DFT-r2SCAN predicts that Al8GaRh2 [C2/m, monoclinic] has a volume of 15.4 Å³/atom. r2SCAN+rVV10 gives C16H16I2O14Zn2 [C2, monoclinic] a volume of 11.5 Å³/atom. DFT-r2SCAN predicts that CoSrGe3 [Cmmm, orthorhombic] has a volume of 19.8 Å³/atom. DFT-r2SCAN predicts that Rh2Ir [I4/mmm] has a volume of 13.9 Å³/atom. r2SCAN+rVV10 predicts that PbTl2S3 [Immm, orthorhombic] has a volume of 24.8 Å³/atom. DFT-r2SCAN gives IrScBiO6 [P-31c, trigonal] a volume of 13.1 Å³/atom. DFT-r2SCAN predicts that AgHfB [Cmcm, orthorhombic] has a volume of 14.0 Å³/atom. DFT-r2SCAN predicts that Nb3ZrO6 [R-3, rhombohedral] has a volume of 14.1 Å³/atom. r2SCAN+rVV10 gives Tl3O(OH) [C2/m] a volume of 20.6 Å³/atom. r2SCAN+U predicts that Pu3ZnK4O12 [Im-3m, cubic] has a volume of 14.7 Å³/atom. r2SCAN+U+rVV10 predicts that MnKCsBr4 [P2_1/m, monoclinic] has a volume of 35.5 Å³/atom. DFT-r2SCAN predicts that GaCuIrMg3Y3 [P-6, hexagonal] has a volume of 21.6 Å³/atom. DFT-r2SCAN gives Rh9VTi2 [P4/mmm, tetragonal] a volume of 13.8 Å³/atom. DFT-r2SCAN predicts that ScPd4Au5 [P-1] has a volume of 16.5 Å³/atom. DFT-r2SCAN gives Ni15Ca5B4 [P6_3/mmc, hexagonal] a volume of 12.7 Å³/atom. Measurements on it find a volume of 13.19 Å³/atom (diffraction). DFT-r2SCAN predicts that La6CO2N2 [C2/m, monoclinic] has a volume of 20.2 Å³/atom.